C2H3AuClN (P21/m), at 1.5 GPa; r2SCAN+D3(BJ); V/N: 13 Å³ per atom
ZnPb₂S₂Se (C2); GGA-PBEsol; theoretical density: 7.088 g cm⁻³; average nearest-neighbor distance: 2.617 Å; lattice parameter along the a axis: 6.552 Å; cell length c: 9.896 Å; conventional unit-cell parameter β: 92.16 °; average Pb-site bond length (2 nearest neighbors): 2.854 Å
ZnMn₂TiO₆ (R3), under biaxial strain of +1.5% in the (0001) plane, other dimensions fixed; rMS-RPBEl; magnetization M: 0.2 μB per atom
BaSr3O3 (Imm2), +1% biaxial strain in the (001) plane, other dimensions held; BEEF-vdW; effective mass of electrons: 0.30 m_0
Sn₃S₄SeTe (P3m1); rev-vdW-DF2; heat of formation: -0.4 eV atom⁻¹
Ag₂SnS₂Te (Cmc2₁), uniaxial strain ∥ [100]: +0.5%; AM05; elastic strain energy: 0.087 meV per atom; applied uniaxial stress (σ > 0 for tension): 0.198 GPa
TlVF₈ (Amm2), uniaxial strain ∥ [001]: +1%; G0W0+BSE; exciton binding energy (lowest direct state): 2.419 eV; lowest bright exciton energy: 3.593 eV
KLaTe4 (P4/nbm); r²SCAN; lowest optical-branch frequency at the BZ center (negative for an imaginary mode): 28.27 1/cm
ZnPb3Se2Te2 (R3m); r2SCAN+rVV10 (remark: doubtful: it includes the strain energy of another functional's geometry); heat of formation: -0.5 eV atom⁻¹
Cu₃AsTe₄ (Pmn2₁), biaxial ε_∥ = -1.5%, (001) plane; HSE; calculated band gap: 0.0 eV
Mg₅BeS₃Se₃ (P3m1); MS1; harmonic average of the effective mass of holes over crystal directions: 0.784 m_0
GeSe₂ (P4₁2₁2); rev-vdW-DF2; heat of formation: -0.2 eV atom⁻¹; vs expt.: GeSe2 (P21/c): formation enthalpy -102 kJ/mol (by combustion calorimetry in fluorine)
Pb2Mg2SSe3 (P4mm); GGA-PBEsol; harmonic average of the effective mass of holes over crystal directions: 0.325 m_0
Ti15Al6Bi2As (Fmmm); OFR2; mean density of states in a window of roughly ±0.4 eV centred on E_F: 0.879 states/eV per atom
WAlO₄ (C2/m), biaxial ε_∥ = +3%, (100) plane; GLLB-SC (remark: doubtful); effective mass of electrons: 3.23 m_0
VSnS₃Se (P3m1); r2SCAN+D3(BJ); V/N: 21 Å³ per atom
Sr2FeWO6 (Fm-3m), spins alternating (001) planes; HSE12s; highest spin magnetic moment among all atomic sites: 4.149 Bohr magnetons; vs expt.: Sr2FeWO6 (P21/c): ordered moment 3.86 μB (for Fe, 10 K, neutron powder diffraction)
Na₂ZnBr₄ (Cmmm); HSEsol; calculated band gap: 4.4 eV
SrMgSCl2 (P2/m); r2SCAN+rVV10; effective mass of electrons: 0.40 m_0
AlB₂N₃ (C2/m), at 1.5 GPa; r2SCAN+rVV10; calculated smallest valence-to-conduction band gap at the same k-point: 3.549 eV
ordered Na₀.₅Li₀.₅VSe₁.₅S₀.₅ (C2/m), biaxial ε_∥ = -1.5%, (001) plane; r2SCAN+D3(BJ); harmonic average of the effective mass of holes over crystal directions: 1.119 m_0; elastic strain energy: 4.099 meV per atom; direction-averaged in-plane stress σ_ip (positive for tension): -2.668 GPa
Pr₂MnIr₂ (C2/m); GGA-PBEsol; average Pr-site bond length (15 nearest neighbors): 3.243 Å
chalcopyrite MgGeP₂, under biaxial strain of +3% in the (001) plane, other dimensions fixed; PBEsol+D3; harmonic average of the effective mass of holes over crystal directions: 0.251 m_0; elastic strain energy: 18.61 meV per atom; direction-averaged in-plane stress σ_ip (positive for tension): 4.383 GPa
C₁₀H₁₀Ru (Pnma); optB88-vdW; harmonic average of the effective mass of holes over crystal directions: 4.958 m_0
1T-HfTe₂ (P-3m1); r2SCAN+D3(BJ); V/N: 31 Å³ per atom
CsAuTe (Cmcm); HSE; V/N: 45 Å³ per atom; vs expt.: CsAuTe (Pmma): volume 39.55 Å³/atom (diffraction)
Sc4Ag2InAl (R-3m); PET-OMat-S (machine-learned potential); heat of formation: -0.4 eV atom⁻¹
C13H6F3I2N (P212121); HSE06+D3; calculated smallest valence-to-conduction band gap at the same k-point: 3.349 eV
Mn4Fe3Pt (Fmmm), on the lattice of Mn4Fe3Ni; r²SCAN; calculated band gap: 0.0 eV
Pt₄AuNi₅ (P4/mmm); EAM (force field); elastic constant C44: 79.84 GPa; Poisson's ratio (Hill): 0.376; polycrystalline longitudinal sound velocity: 4.058 km s⁻¹; transverse sound velocity v_t of the polycrystalline aggregate: 1.810 km s⁻¹; Debye characteristic temperature from elastic data: 259.3 K
C₂I₄O₂Pt₂ (C2/c), at 6 GPa; HSE06+D3; calculated band gap: 2.1 eV
hcp Ni, uniaxial strain ∥ [0001]: -1.5%; PBEsol+SOC; mean density of states in a window of roughly ±0.2 eV centred on E_F: 2.015 states/eV per atom; highest spin magnetic moment among all atomic sites: 0.628 Bohr magnetons; largest orbital moment magnitude on any atom: 0.048 Bohr magnetons; vs expt.: unstrained Ni (fcc, Fm-3m): ordered moment 0.6 μB (for Ni, 0 K, neutron diffraction)